According to DFT (LDA), tetragonal SnGe2S3 (#139) (remark: without LO-TO splitting) has a top optical phonon of 228 cm-1. According to PET-OMat-S (machine-learned potential), monoclinic Pd2Ni2GeSi3 (#6) (remark: without LO-TO splitting) has a top optical phonon of 404 cm-1. At the DFT-PBE level, tetragonal Li2PbTiO4 (#119) (at 2 GPa) shows a lattice constant a of 4.103 Å, a lattice constant c of 11.85 Å, a density of 5.542 g/cm³, a mean distance to the nearest neighbour of 2.077 Å, a shortest distance from Ti to its first shell of neighbours of 1.965 Å and a longest distance from Ti to its first shell of neighbours of 2.052 Å. According to PBE+D3(BJ), hexagonal WPCl (#187) (at 0.5 GPa) has a volume of 16.7 Å³/atom. According to DFT-PBE, rock-salt CsCl (Fm-3m) has a volume of 44.3 Å³/atom. Measurements on it find a volume of 43.24 Å³/atom (diffraction). According to DFT-PBE, cubic Ga3AlN4 (#215) (-0.5% uniaxial strain along [111]) has a lowest optical phonon at the zone centre (negative if imaginary) of 186.1 cm⁻¹, a mean electronic relative permittivity of 5.587, a long-wavelength refractive index (mean over directions) of 2.364 and a birefringence (extraordinary less ordinary index) of -0.008. At the DFT (r2SCAN) level, tetragonal Zn4HfSiO8 (#82) (remark: doubtful: it includes the strain energy of another functional's geometry) shows an energy of formation of -2.33 eV/atom. According to DFT (r2SCAN), AuSn2Sb2 (C222) (-0.75% uniaxial strain along [100]) has a volume of 26.4 Å³/atom.